Simulation summary

AlB2-type ZrB₂ (ε_biax = +0.5% in the (101̄0) plane) was studied in r2SCAN, where its mean atomic volume equals 10.4 Å3/atom. When unstrained ZrB2 (P6/mmm) is measured, the volume is 10.18 Å³/atom (diffraction). Within r2SCAN, CsCuS in No. 63 ([010] axis strained uniaxially by +1.2%) is found to have an elastic strain energy of 0.369 meV per atom and a uniaxial stress σ (positive in tension) of 0.289 GPa. Within PBEsol+DMFT, Ni₅Sn in No. 65 is found to have a largest screened d-shell local moment in the paramagnetic phase of 0.190 μB, a highest instantaneous on-site magnetic moment of the d electrons of 1.013 μB and a quasiparticle mass enhancement 1/Z of 1.812. Within r2SCAN, AgCuIn in I4mm (-1.5% biaxial strain in the (100) plane) is found to have a lowest zone-centre optic mode frequency (negative when imaginary) of 102.7 1/cm. Within HSE06, η-Hf₃N₂ (pressure: 4.5 GPa) is found to have a density of states within about 0.2 eV of the Fermi energy of 0.201 states/eV per atom. tetragonal scheelite BiVO₄ (ε_biax = -1.5% in the (110) plane) was studied in optB88-vdW, where its elastic strain energy equals 3.636 meV per atom and its avg. in-plane stress (+ = tension) equals -2.991 GPa. Within PET-OMat-S (machine-learned potential), B₃Al₂As₄Sb in No. 160 is found to have a lowest zone-centre optic mode frequency (negative when imaginary) of 54.36 1/cm. Within HSE06, Mg₂HfO₄ in No. 227 (pressure: 8 GPa) is found to have a theoretical smallest direct gap of 6.579 eV. Within AM05, MgGeN2 in P3m1 (-3% uniaxial strain along [0001]) is found to have an elastic strain energy of 8.701 meV per atom and a uniaxial stress σ (positive in tension) of -7.465 GPa. CdZnIn₄O₈ in No. 160 (ε_biax = +0.8% in the (0001) plane) was studied in MACE-MPA-0 (machine-learned potential), where its lowest zone-centre optic mode frequency (negative when imaginary) equals 74.18 1/cm. Within HSE06+D3, HRhS₂ in No. 31 (ε_biax = +1% in the (010) plane) (remark: without LO-TO splitting) is found to have a highest phonon wavenumber at q = 0 (without LO–TO splitting) of 2676 1/cm. SrPdAuGe₂ in No. 22 was studied in HSE06, where its mean atomic volume equals 20.6 Å3/atom. Ca₆S₅Se in No. 12 (-3% uniaxial deformation along [100], cell otherwise fixed) was studied in LDA, where its elastic strain energy equals 7.928 meV per atom and its uniaxial stress σ (positive in tension) equals -3.909 GPa. InGaAlP₃ in No. 8 (lattice fixed to that of InGaAlAs₃) was studied in PBEsol, where its theoretical band gap equals 0.90 eV. Rb₂NbCl₆ in No. 225 was studied in HSE06, where its theoretical band gap equals 0.00 eV. Sr₂Sb₂O₂S₃ in No. 12 (ε_biax = -1.2% in the (001) plane) was studied in PBEsol, where its mean atomic volume equals 20.9 Å3/atom.